Q: What does rev-vdW-DF2 give for Al₂B₅N₄As₃ in #44?
A: The N(E) within ~0.4 eV of E_F is 0.138 states/eV per atom.

Task: estimate the PET-OMat-S (machine-learned potential) result for Ni3In2Te2 in C2/m.
Answer: V/N 19.8 Å^3/atom

Task: estimate the r²SCAN result for Cd3MgSSe3 in P3m1.
Answer: hole effective mass (harmonic mean over directions) 0.369 m0, G_VRH 15.91 GPa, polycrystalline Young's modulus (Hill) 43.41 GPa, elastic modulus C11 75.07 GPa and elastic modulus C12 44.42 GPa

Task: estimate the LAK result for BiLa₂O₂ in #139.
Answer: N(E) within ~0.2 eV of E_F 0.148 states/eV per atom

Task: estimate the GGA-PBEsol result for YbNaO₂ in #166.
Answer: V/N 13.0 Å^3/atom

Task: estimate the GGA-PBEsol result for SnGaRh₂Y in #129.
Answer: calculated density 8.469 g cm⁻³, average nearest-neighbour interatomic distance 2.659 Å, cell length a 4.262 Å, unit-cell edge length c 10.43 Å and average nearest-neighbor distance at the 5-coordinate Sn site 2.573 Å

Task: estimate the MACE-MPA-0 (machine-learned potential) result for TiO₂ (titania) in #194 (external pressure of 6 GPa).
Answer: V/N 23.2 Å^3/atom
Experimentally, TiO2 (P42/mnm) at ambient pressure has a volume of 10.38 Å³/atom (diffraction).

Q: What does optPBE-vdW give for PSnF₇ in #2?
A: The calculated VBM–CBM gap is 4.94 eV.

Q: What does HSE give for Ir₉CrV₂ in #123?
A: The N(E) within ~0.4 eV of E_F is 0.470 states/eV per atom, the spin polarization near the Fermi level is 35.72 % and the highest spin magnetic moment among all atomic sites is 2.965 μ_B.

Q: What does B3LYP give for Mg2WMoN4 in P-6m2?
A: The calculated VBM–CBM gap is 1.54 eV.

Task: estimate the LAK result for W2B3 in Imm2 (remark: doubtful: it includes the strain energy of another functional's geometry).
Answer: formation energy from the elements -0.25 eV atom⁻¹

Q: What does GGA-PBEsol give for Al₂Cd₂SiGeO₈F₂ in #5 (remark: without LO-TO splitting)?
A: The highest-frequency Γ mode without LO–TO splitting is 920 cm⁻¹.

Task: estimate the PET-OMat-S (machine-learned potential) result for Co2PdPtNi5 in P-1 (P-1 order with 100% unlike pairs).
Answer: formation energy from the elements -0.01 eV atom⁻¹

Q: What does HSE give for CsAs₄N₃O₆ in #191 (+5.4% shear, axes [11̄00] and [112̄0])?
A: The calculated VBM–CBM gap is 3.79 eV.

Task: estimate the r²SCAN+D3(BJ) result for Rn in #194.
Answer: calculated minimum direct band gap 5.523 eV

Task: estimate the HSE result for AlRuCrHf in #216 (moments aligned ↑↑↓↓).
Answer: magnetic moment per atom 0.00 μ_B/atom

Task: estimate the r²SCAN0 result for chalcopyrite silver gallium ditelluride (+1.5% equibiaxial strain in (001), other strain components zero).
Answer: calculated minimum direct band gap 1.908 eV
Experiment gives unstrained AgGaTe2 (I-42d) a band gap of 1.32 eV.

Q: What does r²SCAN+rVV10 give for Cu₂GeSSe₂ in #36 (remark: doubtful)?
A: The hole effective mass (harmonic mean over directions) is 1.019 m0.

Q: What does r²SCAN+rVV10 give for NbSn2S3Se3 in R3 (at 6 GPa)?
A: The cell length a is 6.380 Å, the unit-cell edge length c is 16.47 Å, the calculated density is 5.690 g cm⁻³, the average nearest-neighbour interatomic distance is 2.510 Å, the shortest Nb–X distance (X in the first shell) is 2.361 Å and the largest Nb–ligand distance in the first coordination shell is 2.361 Å.

Task: estimate the r²SCAN result for V₂WTaC₄ in #12.
Answer: bulk modulus K 325 GPa

Q: What does SCAN give for K₄F₃Br in #47?
A: The calculated minimum direct band gap is 5.031 eV.

Task: estimate the TM result for Pb₂FeSeTe₂ in #12.
Answer: magnetic moment per atom 0.00 μ_B/atom

Task: estimate the rev-vdW-DF2 result for WSe₂ (tungsten(IV) selenide) in #187 (+3% equibiaxial strain in (0001), other strain components zero).
Answer: m_e* 0.47 m0

Task: estimate the r²SCAN result for Zn₄Au₂Sc₃ in #12.
Answer: average nearest-neighbor distance at the 3-coordinate Zn site 2.531 Å